Simulation summary

SCAN gives GeSi3O8 (C2) (+1.2% biaxial strain in the (001) plane) an average volume per atom of 14.5 Å^3/atom.
PET-MAD-S 1.6 (machine-learned potential) predicts that KLiPbN2 (P-4m2) has an average volume per atom of 18.7 Å^3/atom.
CHGNet 0.3.0 (machine-learned potential) predicts that CdZn2O3 (Cm) (under uniaxial strain of +1.5% in the [100] direction) has an average volume per atom of 13.9 Å^3/atom.
GFN1-xTB (tight binding) predicts that β-Sn (I41/amd) (+3% biaxial strain in the (001) plane) has an average volume per atom of 23.5 Å^3/atom. In experiments on unstrained Sn (I41/amd), the volume is 27.06 Å³/atom (298 K, diffraction).
WC predicts that SnSiGe2 (Cm) (ε_biax = -1% in the (001) plane) has an average volume per atom of 24.8 Å^3/atom.
MACE-MPA-0 (machine-learned potential) gives BaAg2O2 (I41/amd) an average volume per atom of 19.7 Å^3/atom.
PET-MAD-S 1.6 (machine-learned potential) gives Ag2FI (R-3m) (remark: doubtful: it relaxed to a cell whose proportions differ from the given one's by over 8%) an average volume per atom of 20.5 Å^3/atom.
PBE+D3 predicts that MgZnPI (P3m1) has an average volume per atom of 28.4 Å^3/atom.
SevenNet-l3i5 (machine-learned potential) predicts that KLaHf2O6 (P4/mmm) has an average volume per atom of 14.0 Å^3/atom.
GGA-PBEsol predicts that Li2AuSn (F-43m) (-1.2% biaxial strain in the (111) plane) has an average volume per atom of 16.4 Å^3/atom. Measurements on unstrained Li2AuSn (F-43m) find a volume of 16.68 Å³/atom (diffraction).
GGA-PBE gives Ba2AgSb (Fm-3m) (ε_biax = +1% in the (110) plane) an average volume per atom of 36.9 Å^3/atom.
PET-OMat-S (machine-learned potential) gives K2PbCuBr6 (Fm-3m) an average volume per atom of 33.5 Å^3/atom.
MACE-MPA-0 (machine-learned potential) gives CaSrTi2O6 (Fm-3m) an average volume per atom of 12.0 Å^3/atom.
GGA-PBE gives HfWO5 (I4mm) (6 GPa) an average volume per atom of 18.7 Å^3/atom.
r²SCAN predicts that V2InC (P63/mmc) (ε_biax = -1.5% in the (0001) plane) has an average volume per atom of 13.0 Å^3/atom.
CHGNet 0.3.0 (machine-learned potential) predicts that Ti4CN3 (Cmmm) (+1% biaxial strain in the (001) plane) has an average volume per atom of 9.8 Å^3/atom.
GGA-PBEsol predicts that CsCl-type HfRu has an average volume per atom of 16.5 Å^3/atom. When it is measured, the volume is 16.90 Å³/atom (diffraction).
PET-OMat-S (machine-learned potential) gives GaB5N5P (P3m1) (ε_biax = +1.2% in the (0001) plane) an average volume per atom of 7.9 Å^3/atom.
PET-OMat-S (machine-learned potential) gives AlB2-type HfB2 (under uniaxial strain of -3% in the [0001] direction) an average volume per atom of 9.8 Å^3/atom. When unstrained HfB2 (P6/mmm) is measured, the volume is 9.90 Å³/atom (diffraction).
PET-MAD-S 1.6 (machine-learned potential) gives BaSrAu10 (P6/mmm) (under uniaxial strain of -0.8% in the [0001] direction) an average volume per atom of 21.9 Å^3/atom.
PET-MAD-S 1.6 (machine-learned potential) gives Hg3SeTe2 (P3m1) an average volume per atom of 33.6 Å^3/atom.
PET-OMat-S (machine-learned potential) predicts that LaInNi2O6 (R3) has an average volume per atom of 11.5 Å^3/atom.
PET-OMat-S (machine-learned potential) predicts that GdIr3 (R-3m) has an average volume per atom of 18.0 Å^3/atom.
r²SCAN gives GeBiSbSe4 (I-4m2) (4.5 GPa) an average volume per atom of 25.2 Å^3/atom.